Simulation summary

## Na2Li2NpO5 (sodium lithium neptunium oxide) [Cm]
HISS results
net moment: 0.10 μB/atom

## Cr-Pd-Au compound CrPd5Au6 [Immm], (001)-oriented surface, film thickness 17.9 Å
PBEsol results
remark: not the ground state
surface energy: 1.53 J/m2

## HCoO2 [R-3m], (10-10) surface, 5.8 Å film
PBEsol results
work function: 5.74 eV

## Sr5SnSe6 [C2/m]
PBEsol results
energy of formation: -1.78 eV/atom

## Sc-Ru-Rh compound Sc5Ru4Rh [P4/mmm], (110)-oriented surface, film thickness 9.0 Å
optB88-vdW results
work function: 4.32 eV

## Cs3Rb2CuBiSb [R3m]
PBEsol results
remark: doubtful
static permittivity: 14.9

## BaMgAsF [P4/nmm], P_As, 1 out of 8
HSE06 results
theoretical widest gap near the Fermi level: 2.253 eV
theoretical gap between filled and empty levels: 2.253 eV

## Ca-Mg-In compound CaMgIn [Pnma], (001)-oriented surface, film thickness 4.4 Å
r²SCAN+SOC results
work function: 3.05 eV

## Tl2ZrBr6 (thallium zirconium bromide) [R-3], 2D sheet, N = 2 layers
HISS+SOC results
theoretical band gap: 3.98 eV

## Pd13Al9 [P-3m1], Au substituting for Pd (site 1 of 4), 1 in 26
r2SCAN results
lattice constant a: 8.364 Å
lattice constant c: 5.413 Å
mean distance from the doped site to its 14 nearest neighbours: 2.899 Å
change in volume per atom: 0.280 %

## Ag2ZnSiS4 [Pc], Te_S (site 4 of 4), 1 out of 16
PBEsol results
theoretical widest gap near the Fermi level: 1.530 eV
theoretical gap between filled and empty levels: 1.530 eV
experiment: undoped Ag2ZnSiS4 (Pc): optical gap = 3.28 eV (at an unstated temperature, by diffuse reflectance spectroscopy)

## In3Ga2As3PSb [Cm]
r2SCAN results
mean distance from P to its 4 nearest neighbours: 2.492 Å
mean distance from As to its 4 nearest neighbours: 2.584 Å